NiSi in P4/mmm was studied in DFT (PBE), where its density of states within about 0.2 eV of the Fermi level equals 0.439 states/eV per atom. AgAu2Ni in F-43m was studied in DFT (PBE) (remark: doubtful), where its density of states within about 0.2 eV of the Fermi level equals 0.522 states/eV per atom. Within PBE+D3(BJ), BrSbSn in P3m1 (remark: doubtful) is found to have a density of states within about 0.2 eV of the Fermi level of 0.359 states/eV per atom. Ge5Pb4Sn in I-4 was studied in DFT (PBEsol), where its density of states within about 0.2 eV of the Fermi level equals 0.137 states/eV per atom. CaO6Ru2Sr in I-42m ([100] axis strained uniaxially by +2%) was studied in DFT (r2SCAN), where its density of states within about 0.2 eV of the Fermi level equals 0.755 states/eV per atom, its energy relative to the unstrained cell equals 1.908 meV/atom and its uniaxial stress, positive in tension equals 2.873 GPa. IrCu2Al3 in P4/mmm was studied in DFT (PBE), where its density of states within about 0.2 eV of the Fermi level equals 0.347 states/eV per atom. Within PBEsol+SOC, ScBP2 in P-3m1 is found to have a density of states within about 0.2 eV of the Fermi level of 0.273 states/eV per atom. AgCuZr4 in C2/m was studied in DFT (LDA), where its density of states within about 0.2 eV of the Fermi level equals 0.689 states/eV per atom. Ba2Se3Te3Ti2 in P-6m2 (at 2 gigapascals) was studied in DFT (PBE) (remark: doubtful), where its density of states within about 0.2 eV of the Fermi level equals 0.434 states/eV per atom. Within PW91, HgPSe2 in R-3m (at 1.5 GPa) is found to have a density of states within about 0.2 eV of the Fermi level of 0.484 states/eV per atom and a mean Fermi velocity of 6.908 10⁵ m/s. AgPt in P63/mmc (in the unit cell of CoAg) was studied in DFT (LDA) (remark: doubtful), where its density of states within about 0.2 eV of the Fermi level equals 0.334 states/eV per atom. C2Hf4N3Zr in Imm2 (-1.5% biaxial strain parallel to (001)) was studied in DFT (PBE), where its density of states within about 0.2 eV of the Fermi level equals 0.238 states/eV per atom, its energy relative to the unstrained cell equals 9.787 meV/atom and its mean in-plane stress, positive in tension equals -8.609 GPa. BiBrSn in P3m1 was studied in DFT (LDA) (remark: doubtful), where its density of states within about 0.2 eV of the Fermi level equals 0.403 states/eV per atom. MoP2 in C2/m ([010] axis strained uniaxially by -1%) was studied in DFT (LDA), where its density of states within about 0.2 eV of the Fermi level equals 0.210 states/eV per atom, its energy relative to the unstrained cell equals 1.427 meV/atom and its uniaxial stress, positive in tension equals -3.252 GPa. Measurements on AlNi3 (cubic Cu3Au type (L1_2), Pm-3m) find an ordered moment of 0.075 μB (for Ni, magnetisation). Within LAK, AlNi3 in P-6m2 is found to have a density of states within about 0.2 eV of the Fermi level of 0.830 states/eV per atom, a mean Fermi velocity of 3.325 10⁵ m/s, a spin polarisation near the Fermi level of -56.30 % and a largest spin moment on one atom of 0.880 μB. PtWS4 in P2/m was studied in rev-vdW-DF2, where its density of states within about 0.2 eV of the Fermi level equals 0.475 states/eV per atom. Within rVV10, TaMoSe3Te in P3m1 is found to have a density of states within about 0.2 eV of the Fermi level of 0.493 states/eV per atom. Within DFT (PBEsol), CdInNi2Zr in Cmmm ([001] axis strained uniaxially by -0.5%) is found to have a density of states within about 0.2 eV of the Fermi level of 0.594 states/eV per atom. hexagonal ReB2 in P63/mmc (at 6 GPa) was studied in DFT (PBEsol), where its density of states within about 0.2 eV of the Fermi level equals 0.209 states/eV per atom. TiMoN2 in P-6m2 (at 4 GPa) was studied in DFT (LDA), where its density of states within about 0.2 eV of the Fermi level equals 0.558 states/eV per atom and its mean Fermi velocity equals 2.807 10⁵ m/s. Within WC, FeNiPdPt in Pmmm ((010) plane strained biaxially by -3.6%, remaining dimensions unchanged) is found to have a density of states within about 0.2 eV of the Fermi level of 0.892 states/eV per atom, a mean Fermi velocity of 3.197 10⁵ m/s, a spin polarisation near the Fermi level of -51.24 % and a largest spin moment on one atom of 3.116 μB. epsilon-Fe (+2.25% biaxial strain parallel to (10-10)) was studied in DFT (LDA) (remark: doubtful), where its density of states within about 0.2 eV of the Fermi level equals 1.336 states/eV per atom and its mean Fermi velocity equals 3.488 10⁵ m/s. BePbSTe in R3m ([11-20] axis strained uniaxially by +2.4%) was studied in vdW-DF-cx (remark: doubtful), where its density of states within about 0.2 eV of the Fermi level equals 0.268 states/eV per atom. Pb2TiTaO6 in P4/mmm (+0.5% uniaxial strain along [100]) was studied in TPSS, where its density of states within about 0.2 eV of the Fermi level equals 0.288 states/eV per atom and its spin polarisation near the Fermi level equals 24.97 %.